Crystal, Symmetry, Case, expt., Functional, Calculated bandgap energy [eV]
tetragonal HgK2Te4Ti, I-42m, -, -, HSE, 2.03
orthorhombic AgRbS2TeTh, Cmcm, without spin polarization, -, r2SCAN+rVV10, 1.89
tetragonal Ba3ClInS4, I4/mcm, -, -, HSE, 3.86
Mg7Ga8SiSe12S8, P3m1, -, -, HSE06+D3, 0.43
orthorhombic O5V2, Pnma, -, "O5V2 (orthorhombic, Pmmn): optical gap = 2.2 eV (single crystal, optical absorption edge)", r2SCAN+rVV10, 2.33
monoclinic LiO21STa5Zn5, Cc, -, -, r2SCANh, 4.89
rhombohedral Al4MgO8Zn, R3m, -, -, an optimally tuned hybrid with spin-orbit coupling, 7.43
monoclinic BiF2O4SrTa, Pc, -, -, r2SCAN+rVV10, 4.09
Pa(OH)5·H2O, Cm, -, -, HSE, 5.01
BaZn2(AsO4)2, R-3, -, -, GGA-PBEsol, 2.72
CaSnO3, Pnma, -, optical gap = 4.44 eV (perovskite), HSE, 4.23
AgInGeS4, I-4, -, -, HSE, 2.71
rhombohedral As2Ca2Cd2Se2Sr, R-3m, -, -, HSE, 1.77
tetragonal BaLa2O5Zn, I4/mcm, -, "optical gap = 4.7 eV (roughly, from a Tauc plot for an indirect gap, at an unstated temperature, by diffuse reflectance, on a powder)", HSE, 4.67
rhombohedral GaO3Sc, R3c, -, -, HSE, 5.72
tetragonal Ag2GeMgS4, I-42m, -, -, HSE, 2.00
Ca15Ag16Zn(PO4)16, P1, -, -, r²SCAN, 2.77
orthorhombic Ba2F2Se3Sn, Pnma, -, Ba2F2Se3Sn (orthorhombic): band gap = 2.49 eV, HSE, 2.78
tetragonal S2Zn, P-421m, -, S2Zn (Pa-3): band gap = 2.7 eV, HSE, 3.10
Sr-åkermanite (MgO7Si2Sr2), -, -, "optical gap = 7.29 eV (powder, 10 K, host exciton peak in synchrotron VUV excitation spectrum)", HSE, 6.33
rhombohedral ordered GaTe0.5Se0.5, R3m, -, "GaTe0.5Se0.5 (alloy, monoclinic, C2/m): band gap = 1.8 eV (nanostructure, photoluminescence)", HSE06+D3, 1.11
trigonal CuSiTe, P-3m1, -, -, r2SCAN+rVV10, 0.00
trigonal Se7Ta3, P-3, -, -, r2SCAN+rVV10, 0.00
monoclinic H2LiO4P, C2, -, -, HSE, 7.71